Calculated properties

Q: What does PET-OMat-S (machine-learned potential) give for cubic MnZrCa2O6 (Fm-3m, no. 225) (remark: not the ground state)?
A: The volume is 12.3 Å³ per atom.

Q: What does HISS give for InGa2AlN2P2 (Pm)?
A: The volume is 16.1 Å³ per atom.

Task: estimate the r2SCAN+rVV10 result for tetragonal GaSc2YN (P4/mmm, no. 123).
Answer: volume 18.2 Å³ per atom

Q: What does MACE-MPA-0 (machine-learned potential) give for trigonal V2SnSrO8 (P-3m1, no. 164) ((11-20) in-plane biaxial strain of -4.5%)?
A: The volume is 15.4 Å³ per atom.

Task: estimate the SOGGA11 result for hexagonal IrCsSe2 (P63/mmc, no. 194).
Answer: volume 25.9 Å³ per atom

Q: What does HSE06+D3(BJ) give for trigonal Zr3Se4Te2 (P-3m1, no. 164)?
A: The volume is 25.2 Å³ per atom.

Q: What does SOGGA give for hexagonal PuCl3 (plutonium trichloride) (P63/m, no. 176) ((0001) in-plane biaxial strain of +1.5%)?
A: The volume is 23.7 Å³ per atom.
In the lab, unstrained PuCl3 (P63/m) shows a volume of 24.99 Å³/atom (diffraction).

Task: estimate the PET-MAD-S 1.6 (machine-learned potential) result for CsCl-type PdLi (Pm-3m).
Answer: volume 13.0 Å³ per atom
As measured, it has a volume of 13.19 Å³/atom (diffraction).

Task: estimate the PBEsol result for rhombohedral TiAl2MgO6 (R3, no. 146) (-1.2% [0001] uniaxial strain).
Answer: volume 9.2 Å³ per atom

Task: estimate the r2SCAN result for trigonal In2Pd2MgBa (P-3m1, no. 164).
Answer: volume 24.7 Å³ per atom

Task: estimate the rigid-ion Morse (force field) result for tetragonal MgBaO2 (P4/nmm, no. 129).
Answer: volume 15.2 Å³ per atom

Q: What does LDA give for orthorhombic PtF2Br2 (Cmmm, no. 65)?
A: The volume is 16.9 Å³ per atom.

Task: estimate the r2SCAN+D3(BJ) result for 2H-niobium disulfide (P63/mmc, no. 194).
Answer: volume 19.2 Å³ per atom

Q: What does EAM (force field) give for tetragonal AlNi2Pt (I-4m2, no. 119)?
A: The volume is 12.9 Å³ per atom.

Task: estimate the PBEsol+D3(BJ) result for trigonal selenium ((10-10) in-plane biaxial strain of -2%).
Answer: volume 21.9 Å³ per atom
Experiment gives unstrained Se (P3121) a volume of 26.10 Å³/atom (diffraction).

Task: estimate the TM result for rhombohedral PtRbCsH2 (R3m, no. 160).
Answer: volume 29.3 Å³ per atom

Task: estimate the r2SCAN+SOC result for tetragonal Cu2ScLa (P4/mmm, no. 123).
Answer: volume 20.1 Å³ per atom

Task: estimate the vdW-DF3-opt1 result for orthorhombic Al3PtTaTi (Amm2, no. 38).
Answer: volume 15.5 Å³ per atom

Task: estimate the HSE06 result for tetragonal AgY2 (I4/mcm, no. 140).
Answer: volume 28.3 Å³ per atom

Q: What does PBEsol+D3 give for rhombohedral HgCd4STe4 (R3m, no. 160)?
A: The volume is 31.8 Å³ per atom.

Q: What does MACE-MPA-0 (machine-learned potential) give for orthorhombic HgSrBaSb2 (Cmc21, no. 36)?
A: The volume is 35.9 Å³ per atom.

Q: What does r2SCAN give for Zn6SSe5 (P3m1)?
A: The volume is 22.2 Å³ per atom.

Task: estimate the rev-vdW-DF2 result for triclinic Tl3YLa2S3TeSe2 (P1, no. 1).
Answer: volume 30.6 Å³ per atom

Task: estimate the WC result for Cd4SeTe3 (Cmmm).
Answer: volume 26.1 Å³ per atom